First-principles data

- ordered Y3PTe0.5Se1.5 (space group C2/m): r2SCAN ω_p 2.65 eV, √⟨v_F²⟩ 4.74 ×10⁵ m/s, product of electrical resistivity ρ and carrier mean free path λ 35.5 ×10⁻¹⁶ Ω m², minimum plasma frequency 1.90 eV, maximum plasma frequency 3.48 eV, electrical resistivity times electron mean free path (ρ·λ) for transport along the best axis 22.0 ×10⁻¹⁶ Ω m²
- Rb3BaBiP4O14 (space group P21): r2SCAN r2SCAN gap without SOC 5.44 eV
- PbCuEr (space group P63mc): r2SCAN erbium 5d occupation number per atom 2.2, E_F-referenced center of mass of the occupied Er 5d partial DOS -2.68 eV, copper 3d occupation number per atom 9.7, E_F-referenced center of mass of the occupied Cu 3d partial DOS -3.51 eV, lead 6s occupation number per atom 1.5, E_F-referenced center of mass of the occupied Pb 6s partial DOS -9.57 eV
- Ta3InS6 (space group P63/mcm): r2SCAN small-sphere absorption in water over the 400–700 nm range 4.8 μm²/μm³, small-sphere absorption in water over the 700–1350 nm range 6.8 μm²/μm³
- ScGdBa3S6 (space group R-3c), gadolinium-155 Mössbauer spectra: r²SCAN+rVV10 isomer shift δ at the Gd site referred to a source embedded in SmPd3 0.51 mm/s, Gd Mössbauer quadrupole coupling constant e²qQ -8.41 mm/s, V_zz(Gd) -19.1 ×10²¹ V/m², η_Q(Gd) 0.00
- ZrPu2Rb2Se6 (space group C2/m): r²SCAN+rVV10 μ_0M 0.33 T
- Tl2O3 (thallium(III) oxide) (space group Ia-3): r2SCAN modulus of rigidity 33.9 GPa, Young's modulus 93.6 GPa, Poisson ratio 0.38, mass density 10.2 g/cc, bulk modulus of elasticity 129 GPa, universal anisotropic index 0.07 [experimental value: density 10.2 g/cm³, bulk modulus 156 GPa (cubic bixbyite-type, 300 K, high-pressure angle-dispersive powder XRD)]
- LiCu3MnSe4 (space group P-43m): r2SCAN V_zz(Li) 0.00 ×10²¹ V/m², V_zz(Cu) -2.12 ×10²¹ V/m², η_Q(Cu) 0.00, absolute value of eQV_zz/h at the copper nucleus 11.3 MHz, frequency of the uppermost Cu NQR line 5.63 MHz, V_zz(Mn) 0.00 ×10²¹ V/m²
- C32H30N4O4 (space group P-1): r²SCAN+rVV10 ⟨V_Bader⟩(C) 9.9 Å3, ⟨V_Bader⟩(H) 6.1 Å3, ⟨V_Bader⟩(O) 14.3 Å3, ⟨V_Bader⟩(N) 15.8 Å3
- IrFe3Hf2 (space group P63/mmc), iridium-193 Mössbauer spectra: r2SCAN Ir Mössbauer isomer shift with respect to iridium metal 1.80 mm/s
- OsCoTlO6 (space group P312): r²SCAN+U N(E_F) with SOC 0.39 per eV per atom
- C5H13ClN2O (space group P21): r²SCAN+rVV10 energy above the convex hull 75 meV/atom, E_coh 4.15 eV per atom, mass density 1.37 g/cc